DFT results

The (11-20) surface of ScAlO3 [R3c] (10.2 Å film) was studied in DFT (PBE), where its IP equals 6.65 eV. Within HSE06 hybrid DFT, CdZn5S3Se3 [P3m1] is found to have a calculated maximum gap around the Fermi energy of 1.896 eV and a calculated ε(lowest unoccupied) − ε(highest occupied) of 1.896 eV. Within HSE06@PBE, the (100) surface of ZnO [P42/mnm] (5.6 Å film) is found to have a calculated lowest direct band-gap energy E_dir of 3.148 eV. In the lab, bulk ZnO (hexagonal, P63mc) shows a band gap of 3.3 eV. NbW2Mo2 (010) [No. 42] (slab thickness = 6.7 Å) was studied in AM05, where its workfunction equals 4.43 eV. Within HSE06 hybrid DFT, a lanthanum-for-calcium substitution in Na2CaOF2 [No. 123] ((001) biaxial strain ε∥ = +1% (ordered-cell indexing), 1 of 4 sublattice sites) (remark: doubtful: the moment doesn't fit the electron count, so bands are partly filled on this k-mesh) is found to have a calculated maximum gap around the Fermi energy of 2.942 eV, a calculated ε(lowest unoccupied) − ε(highest occupied) of 0.000 eV, a net magnetic moment of the simulation cell (spin only) of 0.750 μ_B and a highest spin magnetic moment among all atomic sites of 0.015 μ_B. GaAl2AsSb2 (100) [No. 44] (slab thickness = 8.5 Å) was studied in DFT (PBEsol), where its E_vac − E_CBM equals 4.18 eV. Within DFT-LDA, Au substituting for Pd in Fe2PtPd [Cmmm] (25% Au) is found to have a density of states N(E) averaged over approximately EF ± 0.4 eV of 0.794 states/eV per atom, a degree of spin polarisation around EF of -51.16 %, a net magnetic moment of the simulation cell (spin only) of 25.63 μ_B and a highest spin magnetic moment among all atomic sites of 2.826 μ_B. Si substituting for Ga (site 2 of 2) in Ga2Al3As5 [Cm] (1 in 6) was studied in PET-OMAD-S (machine-learned potential), where its substitution energy equals 0.75 eV. The (001) surface of rutile SnO2 [P42/mnm] (9.6 Å film) was studied in HSE06@PBE, where its E_vac − E_CBM equals 5.73 eV. In experiments on SnO2 (P42/mnm), the electron affinity is 4.5 eV. rock-salt rubidium fluoride was studied in HSE06@PBE, where its calculated lowest direct band-gap energy E_dir equals 7.888 eV. When it is measured, the optical gap is 9.5 eV (lowest absorption peak). Within DFT (PBEsol), the (100) surface of orthorhombic YMnO3 [Pnma] (11.2 Å film) is found to have a net magnetic moment μ of 0.80 μB per atom. Within r2SCAN meta-GGA, a zinc-for-copper substitution in Cs2CuNbSe4 [No. 70] (dopant: Zn, 25%) is found to have a net magnetic moment of the simulation cell (spin only) of 1 μ_B and a highest spin magnetic moment among all atomic sites of 0.311 μ_B. rhombohedral BiAlO3 was studied in HSE06@PBE, where its calculated maximum gap around the Fermi energy equals 3.915 eV and its calculated ε(lowest unoccupied) − ε(highest occupied) equals 3.915 eV. Within WC, ordered Mg0.25Zn0.25Cd0.5O [No. 6] is found to have an effective mass of electrons of 0.13 m_0. A neutral tantalum monovacancy in TaNbVN3 [No. 156] (24-atom host supercell) was studied in DFT (PBE), where its average displacement of first-nearest-neighbor atoms away from the defect site equals 0.072 angstrom and its maximum displacement of a host atom from its unrelaxed position equals 0.114 angstrom. Within DFT (PBEsol), rock-salt lead telluride (110) [No. 225] (slab thickness = 13.6 Å) is found to have an IP of 4.74 eV. Measurements on PbTe (Fm-3m) find an ionisation energy of 5 eV (photoemission threshold). Within rev-vdW-DF2, LiSbTe2 (100) [No. 113] (slab thickness = 3.7 Å) is found to have a workfunction of 5.05 eV. Mg2AuAgZn2 [P-6m2] was studied in DFT (PBE), where its density of states N(E) averaged over approximately EF ± 0.4 eV equals 0.260 states/eV per atom. PtCrSb2 [No. 164] was studied in DFT (PBEsol), where its ΔEf equals -0.15 eV atom⁻¹. GaBO2S (010) [No. 46] (slab thickness = 9.0 Å) was studied in DFT (PBEsol), where its IP equals 6.29 eV. Within SevenNet-l3i5 (machine-learned potential), inverse Heusler Fe2NiSi (110) (slab thickness = 3.9 Å) is found to have a surface formation energy of 1.51 J/m2. A neutral single vacancy in iron (Fe) [No. 225] (27-atom supercell, elemental reference states) was studied in SevenNet-0 (machine-learned potential), where its E_f equals 1.17 eV. When Fe (bcc, Im-3m) is measured, the vacancy formation energy is 1.54 eV (paramagnetic). Within WC, Na2SnBi5 [I4/mmm] is found to have a calculated band-gap energy of 0.00 eV. Within DFT-LDA, InAlO3 [Cm] (remark: doubtful) is found to have a hole effective mass mh* harmonically averaged over directions of 2.734 m_0.